In2O3 (diindium trioxide) (Pbcn)
functional: CHGNet 0.3.0 (machine-learned potential)
volume: 12.8 Å3/atom
experiment: In2O3 (R-3c): volume 12.61 Å³/atom (diffraction)

RaPbSO6 (P312)
functional: PBEsol
volume: 15.1 Å3/atom

Ta2W2Re (I4mm)
functional: HSE06
volume: 16.3 Å3/atom

CaNbO3 (R-3c)
functional: AM05
volume: 12.3 Å3/atom

cubic perovskite BaNbO3 (Pm-3m)
functional: PBEsol
volume: 13.5 Å3/atom
experiment: volume 13.18 Å³/atom (diffraction)

wurtz-stannite Ag2CdSiS4, -1.2% equibiaxial strain in (010)
functional: r2SCAN+D3(BJ)+SOC
volume: 21.6 Å3/atom

wurtzite beryllium telluride, +0.75% equibiaxial strain in (11-20)
functional: PET-OMat-S (machine-learned potential)
volume: 23.0 Å3/atom

WTaMo4 (Cmmm)
functional: r2SCAN-L
volume: 16.2 Å3/atom

ZrTiN2 (Pmmn)
functional: r2SCAN
volume: 10.9 Å3/atom

Cd5SSeTe3 (R3m)
functional: optB88-vdW
volume: 32.4 Å3/atom

Pb2Ge2STe3 (R3m)
functional: r2SCAN
volume: 29.7 Å3/atom

AlIn3AsBi3 (Pmm2)
functional: HSE06
volume: 33.9 Å3/atom

TiMoN (P4/nmm)
functional: optB86b-vdW
volume: 11.8 Å3/atom

Ta5Nb3Pt4 (I4mm)
functional: mBEEF
volume: 16.6 Å3/atom

BaCuBSe3 (C2/m), at 2 GPa
functional: MACE-MPA-0 (machine-learned potential)
volume: 24.2 Å3/atom

RhCu5 (P4/mmm)
functional: PBEsol
volume: 11.8 Å3/atom

SrMgZn2Ge2 (P-3m1), -1.6% equibiaxial strain in (0001)
functional: HSE06
volume: 20.7 Å3/atom

O (P42/mnm)
functional: PBEsol+D3(BJ)
remark: doubtful: it relaxed to a cell whose proportions differ from the given one's by over 8%
volume: 19.7 Å3/atom

TaNb3AsBi3 (Pmm2), +1.2% uniaxial strain along [010]
functional: PBEsol
volume: 21.2 Å3/atom

Na2HgSiSe4 (I-42m)
functional: PBEsol+D3(BJ)
volume: 26.8 Å3/atom

InGa3As3N (Pm), +2.4% axial strain in the [001] direction
functional: r2SCAN
volume: 20.9 Å3/atom

BiSbSeTe2 (P2/m), +1.5% axial strain in the [010] direction
functional: HSE06+D3(BJ)
volume: 29.8 Å3/atom

Pb3Ge2S2Se3 (R3m)
functional: PBEsol
volume: 24.5 Å3/atom

AuPdIn (C2/m)
functional: SG4
volume: 17.1 Å3/atom